{"formula": "corundum-type chromia", "xc": "r²SCAN+U", "remark": "without scattering by spins", "κL along a at 300 K (BTE, r2SCAN+U) [W m⁻¹ K⁻¹]": 53.78, "lattice thermal conductivity along the b axis at 300 K (BTE, r2SCAN+U) [W m⁻¹ K⁻¹]": 53.78, "κph ∥ c (300 K, BTE, r2SCAN with Hubbard U) [W m⁻¹ K⁻¹]": 67.02, "r2SCAN+U Boltzmann-transport lattice thermal conductivity κl along the highest-κ direction at 300 K [W m⁻¹ K⁻¹]": 67.02, "directionally averaged isotopically pure lattice thermal conductivity κ_lat at 300 K from the Boltzmann transport equation with r²SCAN+U [W m⁻¹ K⁻¹]": 59.09, "expt.": "thermal conductivity = 7.5 W/(m K) (ceramic), thermal conductivity = 16 W/(m K) (300 K)"}
{"formula": "hexagonal magnesium tungsten oxide Mg2W3O8", "sg": "P63mc", "xc": "r²SCAN+U", "κL along a at 300 K (BTE, r2SCAN+U) [W m⁻¹ K⁻¹]": 24.11, "lattice thermal conductivity along the b axis at 300 K (BTE, r2SCAN+U) [W m⁻¹ K⁻¹]": 24.11, "κph ∥ c (300 K, BTE, r2SCAN with Hubbard U) [W m⁻¹ K⁻¹]": 11.60, "r2SCAN+U Boltzmann-transport lattice thermal conductivity κl along the highest-κ direction at 300 K [W m⁻¹ K⁻¹]": 24.11, "phonon mean free path at 50% cumulative lattice thermal conductivity at 300 K (BTE, r2SCAN+U) [nm]": 99.7, "directionally averaged isotopically pure lattice thermal conductivity κ_lat at 300 K from the Boltzmann transport equation with r²SCAN+U [W m⁻¹ K⁻¹]": 20.30}
{"formula": "monoclinic lithium copper iron oxide Li5Cu2Fe5O12", "sg": "C2", "xc": "r²SCAN+U", "remark": "without scattering by spins", "κL along a at 300 K (BTE, r2SCAN+U) [W m⁻¹ K⁻¹]": 5.18, "lattice thermal conductivity along the b axis at 300 K (BTE, r2SCAN+U) [W m⁻¹ K⁻¹]": 6.86, "κph ∥ c (300 K, BTE, r2SCAN with Hubbard U) [W m⁻¹ K⁻¹]": 5.72, "r2SCAN+U Boltzmann-transport lattice thermal conductivity κl along the highest-κ direction at 300 K [W m⁻¹ K⁻¹]": 6.86, "directionally averaged isotopically pure lattice thermal conductivity κ_lat at 300 K from the Boltzmann transport equation with r²SCAN+U [W m⁻¹ K⁻¹]": 5.88}
{"formula": "cubic ceria", "xc": "r²SCAN+U", "κL along a at 300 K (BTE, r2SCAN+U) [W m⁻¹ K⁻¹]": 13.94, "lattice thermal conductivity along the b axis at 300 K (BTE, r2SCAN+U) [W m⁻¹ K⁻¹]": 13.94, "κph ∥ c (300 K, BTE, r2SCAN with Hubbard U) [W m⁻¹ K⁻¹]": 13.94, "r2SCAN+U Boltzmann-transport lattice thermal conductivity κl along the highest-κ direction at 300 K [W m⁻¹ K⁻¹]": 13.94, "phonon mean free path at 50% cumulative lattice thermal conductivity at 300 K (BTE, r2SCAN+U) [nm]": 9.2, "directionally averaged isotopically pure lattice thermal conductivity κ_lat at 300 K from the Boltzmann transport equation with r²SCAN+U [W m⁻¹ K⁻¹]": 13.96, "expt.": "thermal conductivity = 12.1 W/(m K) (cubic), thermal conductivity = 12 W/(m K) (300 K, technical insulator ceramic, not fully dense)"}
{"formula": "cubic copper iron oxide Cu5FeO8", "sg": "F-43m", "xc": "r²SCAN+U", "remark": "without scattering by spins", "κL along a at 300 K (BTE, r2SCAN+U) [W m⁻¹ K⁻¹]": 14.52, "lattice thermal conductivity along the b axis at 300 K (BTE, r2SCAN+U) [W m⁻¹ K⁻¹]": 14.52, "κph ∥ c (300 K, BTE, r2SCAN with Hubbard U) [W m⁻¹ K⁻¹]": 14.52, "r2SCAN+U Boltzmann-transport lattice thermal conductivity κl along the highest-κ direction at 300 K [W m⁻¹ K⁻¹]": 14.52, "directionally averaged isotopically pure lattice thermal conductivity κ_lat at 300 K from the Boltzmann transport equation with r²SCAN+U [W m⁻¹ K⁻¹]": 14.61}
{"formula": "CsMgVF6", "sg": "Imma", "xc": "r²SCAN+U", "remark": "without scattering by spins", "κL along a at 300 K (BTE, r2SCAN+U) [W m⁻¹ K⁻¹]": 1.89, "lattice thermal conductivity along the b axis at 300 K (BTE, r2SCAN+U) [W m⁻¹ K⁻¹]": 1.62, "κph ∥ c (300 K, BTE, r2SCAN with Hubbard U) [W m⁻¹ K⁻¹]": 1.45, "r2SCAN+U Boltzmann-transport lattice thermal conductivity κl along the highest-κ direction at 300 K [W m⁻¹ K⁻¹]": 1.89, "directionally averaged isotopically pure lattice thermal conductivity κ_lat at 300 K from the Boltzmann transport equation with r²SCAN+U [W m⁻¹ K⁻¹]": 1.66}
{"formula": "mullite-type Bi2Fe4O9", "xc": "r²SCAN+U", "remark": "without scattering by spins", "κL along a at 300 K (BTE, r2SCAN+U) [W m⁻¹ K⁻¹]": 3.21, "lattice thermal conductivity along the b axis at 300 K (BTE, r2SCAN+U) [W m⁻¹ K⁻¹]": 3.61, "κph ∥ c (300 K, BTE, r2SCAN with Hubbard U) [W m⁻¹ K⁻¹]": 3.90, "r2SCAN+U Boltzmann-transport lattice thermal conductivity κl along the highest-κ direction at 300 K [W m⁻¹ K⁻¹]": 3.90, "directionally averaged isotopically pure lattice thermal conductivity κ_lat at 300 K from the Boltzmann transport equation with r²SCAN+U [W m⁻¹ K⁻¹]": 3.59}
{"formula": "orthorhombic Cr2SnSeO8", "sg": "Cmmm", "xc": "r²SCAN+U", "remark": "without scattering by spins", "κL along a at 300 K (BTE, r2SCAN+U) [W m⁻¹ K⁻¹]": 27.78, "lattice thermal conductivity along the b axis at 300 K (BTE, r2SCAN+U) [W m⁻¹ K⁻¹]": 18.38, "κph ∥ c (300 K, BTE, r2SCAN with Hubbard U) [W m⁻¹ K⁻¹]": 37.15, "r2SCAN+U Boltzmann-transport lattice thermal conductivity κl along the highest-κ direction at 300 K [W m⁻¹ K⁻¹]": 37.15, "directionally averaged isotopically pure lattice thermal conductivity κ_lat at 300 K from the Boltzmann transport equation with r²SCAN+U [W m⁻¹ K⁻¹]": 28.66}
{"formula": "monoclinic NiTeO4", "sg": "P21/c", "xc": "r²SCAN+U", "remark": "without scattering by spins", "κL along a at 300 K (BTE, r2SCAN+U) [W m⁻¹ K⁻¹]": 15.88, "lattice thermal conductivity along the b axis at 300 K (BTE, r2SCAN+U) [W m⁻¹ K⁻¹]": 16.92, "κph ∥ c (300 K, BTE, r2SCAN with Hubbard U) [W m⁻¹ K⁻¹]": 24.33, "r2SCAN+U Boltzmann-transport lattice thermal conductivity κl along the highest-κ direction at 300 K [W m⁻¹ K⁻¹]": 25.91, "directionally averaged isotopically pure lattice thermal conductivity κ_lat at 300 K from the Boltzmann transport equation with r²SCAN+U [W m⁻¹ K⁻¹]": 20.08}
{"formula": "Pt4V2O9", "sg": "C2/c", "xc": "r²SCAN+U", "remark": "without scattering by spins", "κL along a at 300 K (BTE, r2SCAN+U) [W m⁻¹ K⁻¹]": 5.80, "lattice thermal conductivity along the b axis at 300 K (BTE, r2SCAN+U) [W m⁻¹ K⁻¹]": 4.39, "κph ∥ c (300 K, BTE, r2SCAN with Hubbard U) [W m⁻¹ K⁻¹]": 7.09, "r2SCAN+U Boltzmann-transport lattice thermal conductivity κl along the highest-κ direction at 300 K [W m⁻¹ K⁻¹]": 7.27, "directionally averaged isotopically pure lattice thermal conductivity κ_lat at 300 K from the Boltzmann transport equation with r²SCAN+U [W m⁻¹ K⁻¹]": 5.70}
{"formula": "spinel zinc chromite", "xc": "r²SCAN+U", "remark": "without scattering by spins", "κL along a at 300 K (BTE, r2SCAN+U) [W m⁻¹ K⁻¹]": 46.45, "lattice thermal conductivity along the b axis at 300 K (BTE, r2SCAN+U) [W m⁻¹ K⁻¹]": 46.45, "κph ∥ c (300 K, BTE, r2SCAN with Hubbard U) [W m⁻¹ K⁻¹]": 46.45, "r2SCAN+U Boltzmann-transport lattice thermal conductivity κl along the highest-κ direction at 300 K [W m⁻¹ K⁻¹]": 46.45, "directionally averaged isotopically pure lattice thermal conductivity κ_lat at 300 K from the Boltzmann transport equation with r²SCAN+U [W m⁻¹ K⁻¹]": 48.03}
{"formula": "monoclinic ferrous pyrophosphate", "sg": "P21/c", "xc": "r²SCAN+U", "remark": "without scattering by spins", "κL along a at 300 K (BTE, r2SCAN+U) [W m⁻¹ K⁻¹]": 3.30, "lattice thermal conductivity along the b axis at 300 K (BTE, r2SCAN+U) [W m⁻¹ K⁻¹]": 2.62, "κph ∥ c (300 K, BTE, r2SCAN with Hubbard U) [W m⁻¹ K⁻¹]": 3.22, "r2SCAN+U Boltzmann-transport lattice thermal conductivity κl along the highest-κ direction at 300 K [W m⁻¹ K⁻¹]": 3.49, "directionally averaged isotopically pure lattice thermal conductivity κ_lat at 300 K from the Boltzmann transport equation with r²SCAN+U [W m⁻¹ K⁻¹]": 2.95}
{"formula": "orthorhombic nickel tellurite", "sg": "Pnma", "xc": "r²SCAN+U", "remark": "without scattering by spins", "κL along a at 300 K (BTE, r2SCAN+U) [W m⁻¹ K⁻¹]": 4.44, "lattice thermal conductivity along the b axis at 300 K (BTE, r2SCAN+U) [W m⁻¹ K⁻¹]": 4.81, "κph ∥ c (300 K, BTE, r2SCAN with Hubbard U) [W m⁻¹ K⁻¹]": 4.38, "r2SCAN+U Boltzmann-transport lattice thermal conductivity κl along the highest-κ direction at 300 K [W m⁻¹ K⁻¹]": 4.81, "directionally averaged isotopically pure lattice thermal conductivity κ_lat at 300 K from the Boltzmann transport equation with r²SCAN+U [W m⁻¹ K⁻¹]": 4.59}
{"formula": "3R-silver ferrite", "xc": "r²SCAN+U", "remark": "without scattering by spins", "κL along a at 300 K (BTE, r2SCAN+U) [W m⁻¹ K⁻¹]": 17.25, "lattice thermal conductivity along the b axis at 300 K (BTE, r2SCAN+U) [W m⁻¹ K⁻¹]": 17.25, "κph ∥ c (300 K, BTE, r2SCAN with Hubbard U) [W m⁻¹ K⁻¹]": 26.79, "r2SCAN+U Boltzmann-transport lattice thermal conductivity κl along the highest-κ direction at 300 K [W m⁻¹ K⁻¹]": 26.79, "directionally averaged isotopically pure lattice thermal conductivity κ_lat at 300 K from the Boltzmann transport equation with r²SCAN+U [W m⁻¹ K⁻¹]": 20.62}
{"formula": "orthorhombic nickel selenate", "sg": "Cmcm", "xc": "r²SCAN+U", "remark": "without scattering by spins", "κL along a at 300 K (BTE, r2SCAN+U) [W m⁻¹ K⁻¹]": 13.24, "lattice thermal conductivity along the b axis at 300 K (BTE, r2SCAN+U) [W m⁻¹ K⁻¹]": 10.07, "κph ∥ c (300 K, BTE, r2SCAN with Hubbard U) [W m⁻¹ K⁻¹]": 9.27, "r2SCAN+U Boltzmann-transport lattice thermal conductivity κl along the highest-κ direction at 300 K [W m⁻¹ K⁻¹]": 13.24, "directionally averaged isotopically pure lattice thermal conductivity κ_lat at 300 K from the Boltzmann transport equation with r²SCAN+U [W m⁻¹ K⁻¹]": 11.03}
{"formula": "monoclinic SrFe2(SeO3)4", "sg": "P2/m", "xc": "r²SCAN+U", "remark": "without scattering by spins", "κL along a at 300 K (BTE, r2SCAN+U) [W m⁻¹ K⁻¹]": 2.69, "lattice thermal conductivity along the b axis at 300 K (BTE, r2SCAN+U) [W m⁻¹ K⁻¹]": 4.44, "κph ∥ c (300 K, BTE, r2SCAN with Hubbard U) [W m⁻¹ K⁻¹]": 2.87, "r2SCAN+U Boltzmann-transport lattice thermal conductivity κl along the highest-κ direction at 300 K [W m⁻¹ K⁻¹]": 4.44, "directionally averaged isotopically pure lattice thermal conductivity κ_lat at 300 K from the Boltzmann transport equation with r²SCAN+U [W m⁻¹ K⁻¹]": 3.35}